{"formula": "KGd(CO₃)₂", "sg": "#15", "xc": "r²SCAN", "mass density [g/cc]": 3.93, "formation energy ΔE_cp relative to the most competing phases [meV per atom]": -37, "cohesive energy per atom [eV per atom]": 6.01}
{"formula": "CaSnSiO5", "sg": "C2/c", "xc": "r2SCAN+rVV10", "atomic volume [Å^3/atom]": 12.1, "lab value": "volume = 12.17 Å³/atom (diffraction)"}
{"formula": "La₃AsTe₃", "sg": "#161", "xc": "r2SCAN+rVV10", "G [GPa]": 32, "E-modulus [GPa]": 81}
{"formula": "NiRh3O8", "sg": "Pmmm", "xc": "r²SCAN", "enthalpy of formation [eV per atom]": -0.90}